Crystal & Space group & experiment & Method & Result \\
\hline
CsZnUTe$_{3}$ & Cmcm, orthorhombic & - & r2SCAN+rVV10 & site moments (U) 2.81 μB \\
ordered Cs$_{1.5}$Li$_{0.5}$PuS$_{3}$ & C2/m, monoclinic & - & r2SCAN+rVV10 & site moments (Pu) 4.03 μB \\
YFe$_{2}$Al & Pmma, orthorhombic & - & DFT (r2SCAN) & site moments (Y) -0.17 μB; site moments (Al) -0.08 μB \\
Mn2Pd6B & P4/mmm & - & DFT (r2SCAN) & site moments (Mn) 4.31 μB \\
Sc3ZrNi & C2/m & - & DFT (r2SCAN) & site moments (Ni) 0.08 μB \\
Ta$_{4}$Rh$_{2}$N & Fd$\bar{3}$m, cubic & - & DFT (r2SCAN) & site moments (Rh) 0.26 μB \\
Eu$_{2}$Ni$_{2}$Al$_{3}$ & C2/m, monoclinic & - & DFT (r2SCAN) & site moments (Eu) 6.76 μB \\
AuRhF$_{5}$ & C2/c, monoclinic & - & DFT (r2SCAN) & site moments (Au) 0.51 μB; site moments (Rh) 0.11 μB \\
VO$_{2}$ & Pbca, orthorhombic & - & r2SCAN+U & site moments (V) 0.81 μB \\
LaZrGe & I4/mmm, tetragonal & - & DFT (r2SCAN) & site moments (La) 0.29 μB; site moments (Zr) 0.52 μB; site moments (Ge) -0.05 μB \\
Na$_{2}$Ba$_{6}$Mn$_{2}$Ta$_{2}$O$_{17}$ & P$\bar{3}$m1, trigonal & - & r2SCAN+U & site moments (Mn) 1.53 μB \\
Fe$_{6}$NiPd$_{5}$ & Immm, orthorhombic & - & DFT (r2SCAN) & site moments (Ni) 0.86 μB \\
Y$_{2}$Co$_{2}$Zn & Immm, orthorhombic & - & DFT (r2SCAN) & site moments (Y) -0.11 μB; site moments (Co) 1.43 μB \\
ZrNiRuGa & F$\bar{4}$3m, cubic & - & DFT (r2SCAN) & site moments (Ni) 0.43 μB; site moments (Ru) 0.23 μB \\
ScNiIrAl & F$\bar{4}$3m, cubic & - & DFT (r2SCAN) & site moments (Ni) 0.22 μB; site moments (Ir) 0.06 μB \\
Pa$_{3}$Sb$_{4}$ & I$\bar{4}$3d, cubic & - & r2SCAN+rVV10 & site moments (Pa) 0.85 μB; site moments (Sb) -0.06 μB \\
C$_{8}$H$_{14}$CoO$_{12}$ & P$\bar{1}$, triclinic & - & r2SCAN+U+rVV10 & site moments (Co) 2.63 μB \\
Np2Tc3Ge4 & P21/c & - & DFT (r2SCAN) & site moments (Np) 3.51 μB \\
Ba$_{3}$Ce$_{2}$NpN$_{6}$ & C2/m, monoclinic & - & DFT (r2SCAN) & site moments (Ce) 0.42 μB; site moments (Np) 1.23 μB \\
La2Fe14C & P42/mnm & - & DFT (r2SCAN) & site moments (C) -0.19 μB \\
rhombohedral Rb2CoMnCl6 & R-3m & - & r2SCAN+U & site moments (Co) -2.65 μB; site moments (Mn) 4.46 μB \\
Rb$_{3}$Ce$_{2}$NpS$_{6}$ & C2/m, monoclinic & - & r2SCAN+rVV10 & site moments (Ce) 1.02 μB; site moments (Np) 3.64 μB \\
Fe$_{3}$Pt & R$\bar{3}$m, rhombohedral & Fe3Pt (Pm-3m): ordered moment = 2.7 μB (for Fe); Fe3Pt (ordered fcc, Pm-3m): ordered moment = 0.5 μB (for Pt) & DFT (r2SCAN) & site moments (Fe) 3.03 μB; site moments (Pt) 0.48 μB \\
Tl$_{3}$CrSe$_{4}$ & I$\bar{4}$3m, cubic & - & r2SCAN+rVV10 & site moments (Cr) 1.57 μB; site moments (Se) -0.10 μB \\